MgNi2B2 (space group I4/mmm) by r²SCAN -> lowest optical phonon at the zone centre (negative if imaginary) 220.3 cm⁻¹
Y3Al3In2N8 (space group P2/m, No. 10), keeping the Y3Sc3In2N8 lattice by r²SCAN -> hole mass (harmonic mean over directions) 0.674 m_e
FePd5 (space group R32, No. 155) by EAM (force field) -> bulk modulus 194 GPa
Li4NiN2 (space group Immm, No. 71) by r²SCAN+rVV10 (remark: not the ground state) -> formation energy -0.41 eV/atom
Co3Cu3Al2 (space group Amm2, No. 38), +1.5% equibiaxial strain in (001) by MACE-MPA-0 (machine-learned potential) -> volume 12.0 Å³/atom
PtAu3Cu2Al10 (space group Amm2, No. 38) by EAM (force field) (remark: doubtful: it relaxed to a cell whose proportions differ from the given one's by over 8%) -> volume 16.0 Å³/atom
V5Ga4 (space group I4/mmm), +2.25% biaxial strain in the (001) plane by r²SCAN -> volume 14.3 Å³/atom
TaMnNiRh (space group I-4m2, No. 119), uniaxially strained by +1.5% along [001] by PET-OMat-S (machine-learned potential) -> energy relative to the unstrained cell 1.094 meV/atom, uniaxial stress, positive in tension 1.615 GPa
Cs2ZnClI3 (space group Immm, No. 71) by r²SCAN -> hole mass (harmonic mean over directions) 4.172 m_e
LiMn3O6 (space group C2/m, No. 12) by PBEsol+U+SOC -> largest spin moment on one atom 3.833 μB, largest orbital moment on one atom, in size 0.015 μB
CaAl2P2 (space group P63/mmc, No. 194) by GGA-PBEsol -> lowest optical phonon at the zone centre (negative if imaginary) 62.18 cm⁻¹
Y3Pd3CdIn2 (space group Amm2, No. 38) by r²SCAN -> formation energy -0.86 eV/atom
D019 MoIr3, -0.5% equibiaxial strain in (0001) by BLYP (remark: doubtful: the average over energy may be far from the value at the Fermi level itself, and can even change the other way) -> density of states within about 0.2 eV of the Fermi level 0.626 states/eV per atom
Hf3ZrCu4 (space group P4/mmm) by MACE-MPA-0 (machine-learned potential) (remark: without LO-TO splitting) -> highest zone-center phonon 140 cm-1
Zr3W (space group Immm, No. 71) by GGA-PBEsol -> transverse speed of sound in a polycrystal 2.210 km/s, elastic Debye temperature 270.3 K
Hf3ZrS5Se3 (space group P3m1, No. 156) by rev-vdW-DF2 -> formation energy -1.59 eV/atom
Ti7In4 (space group R-3m, No. 166) by BEEF-vdW (remark: doubtful) -> largest spin moment on one atom 0.526 μB
trifluoroiodomethane (CIF3) (space group Cmc21, No. 36) by HSEsol -> calculated band gap 4.66 eV
Rb4CdZnSn2 (space group C2/m, No. 12) by SG4 -> elastic Debye temperature 126.4 K
CaZn (space group Pm-3m, No. 221) by HSE -> volume 25.6 Å³/atom
CdGeZn2O4 (space group P2/m), on the lattice of CdSnZn2O4 by r²SCAN -> onset of strong absorption (10 per μm) 2.495 eV, reflectance at 589 nm 25.07 %, refractive index at 589 nm 2.969, extinction coefficient at 589 nm 0.307, refractive index at 193 nm 1.761, extinction coefficient at 193 nm 1.136
CoNiAl2 (space group P21/m) by PET-OMat-S (machine-learned potential) (remark: without LO-TO splitting) -> highest zone-center phonon 371 cm-1
Cd3Be2Se4Te (space group R3m, No. 160) by GGA-PBEsol -> formation energy -0.46 eV/atom
beta-tellurium dioxide (space group Pbca, No. 61) by HSE06+D3 -> calculated smallest direct gap 3.448 eV [lab value: optical gap 3.7 eV (optical absorption)]